ordered In₁.₅Ga₀.₅O₃ (R3, #146) by PET-MAD-S 1.6 (machine-learned potential) → cell volume per atom 11.9 Å³/atom
B2 ScMg (Pm3̄m, #221) by PBEsol → cell volume per atom 22.6 Å³/atom
LuSiGeNbO₈ (I4̄m2, #119) by SevenNet-l3i5 (machine-learned potential) → cell volume per atom 11.6 Å³/atom
Zr2GeSiO8 (I-4), +1.5% biaxial strain in the (110) plane by PET-OMat-S (machine-learned potential) → cell volume per atom 10.6 Å³/atom
ZnO (F4̄3m, #216), +1% isotropic strain within the (111) plane by PBEsol+D3(BJ) → cell volume per atom 11.8 Å³/atom; vs measured: unstrained ZnO (P63mc): volume = 11.90 Å³/atom (298 K, diffraction)
PtMnS₂ (C2/m, #12) by PBE → cell volume per atom 18.2 Å³/atom
CuInGeSe4 (I-4), -1% biaxial strain in the (001) plane by AM05 → cell volume per atom 25.3 Å³/atom
Zr₂BiKO₆ (Fm3̄m, #225) by LDA → cell volume per atom 13.7 Å³/atom
HgPbSeTe (P3m1, #156) by PBEsol (remark: doubtful) → cell volume per atom 35.8 Å³/atom
YInN2 (P4/mmm) by r²SCAN → cell volume per atom 13.8 Å³/atom
CSiO₄ (I4₁md, #109), -1.2% [110] uniaxial strain by r²SCAN → cell volume per atom 9.4 Å³/atom
TiNiGe (Pnma), at 6 GPa by PET-OMat-S+D3(BJ) (machine-learned potential) → cell volume per atom 13.0 Å³/atom
ordered Sn₀.₅Ge₀.₅ (P6₃mc, #186) by PBEsol → cell volume per atom 28.5 Å³/atom
ordered Zr₀.₅Ti₀.₅O₂ (Pmn2₁, #31), +1% isotropic strain within the (001) plane by rigid-ion Morse (force field) → cell volume per atom 19.4 Å³/atom
MoLaCsO₅ (P4/nmm, #129), P = 3 GPa by PBEsol → cell volume per atom 17.2 Å³/atom
rhombohedral GaLaO₃, +0.75% [0001] uniaxial strain by PBE → cell volume per atom 12.2 Å³/atom; vs measured: unstrained GaLaO3 (R-3c): volume = 11.91 Å³/atom (diffraction)
hcp Tc (P63/mmc) by PBEsol → cell volume per atom 14.0 Å³/atom; vs measured: volume = 14.30 Å³/atom (diffraction)
VN (P63mc) by PET-OMat-S (machine-learned potential) → cell volume per atom 10.9 Å³/atom; vs measured: VN (Fm-3m): volume = 8.77 Å³/atom (diffraction)
Si₇Ge₄Sn₃ (Cm, #8), +1.2% isotropic strain within the (010) plane by PBE → cell volume per atom 24.8 Å³/atom
orthorhombic MoGe₂, +1% [001] uniaxial strain by SevenNet-0 (machine-learned potential) → cell volume per atom 16.2 Å³/atom; vs measured: unstrained MoGe2 (Pnma): volume = 15.65 Å³/atom (diffraction)
SnAlCu₂ (P6̄m2, #187) by PBEsol → cell volume per atom 16.6 Å³/atom
AlCl₃ (C2/m, #12), -1.2% isotropic strain within the (001) plane by PET-MAD-S 1.6+D3(BJ) (machine-learned potential) → cell volume per atom 21.6 Å³/atom; vs measured: unstrained AlCl3 (C2/m): volume = 22.09 Å³/atom (diffraction)
TaRuBa₂O₆ (Fm3̄m, #225) by PBEsol → cell volume per atom 13.1 Å³/atom
TaSc (P4/mmm, #123) by PBEsol → cell volume per atom 19.5 Å³/atom